compound, symmetry, theory, static ε_r, measured
Pb2ZrTiO6, P4mm, r2SCAN, 112.0, "PbZr0.5Ti0.5O3 (tetragonal perovskite, mainly c-axis oriented, slight rhombohedral content, P4mm): static permittivity = 250 (film, along c, 300 K, LCR meter)"
o'-phosphorus pentoxide, -, r2SCAN and r2SCAN+rVV10, 5.6, -
Sr2CrNbO6, C2/m, r2SCAN+U and HSE06, 23.2, "Sr2CrNbO6 (phase not stated): static permittivity = 35 (ceramic, microwave)"
Y3ReO7, C2221, r2SCAN and HSE06, 19.7, -
KLi6TaO6, R-3m, r2SCAN, 11.1, -
Sn2Sb2Te5, P-3m1, r2SCAN and r2SCAN+rVV10, 432.0, -
CaY2ZrO6, R3, r2SCAN, 15.0, -
usovite-type Ba2CaCuCr2F14, -, r2SCAN+U and HSE06, 8.4, -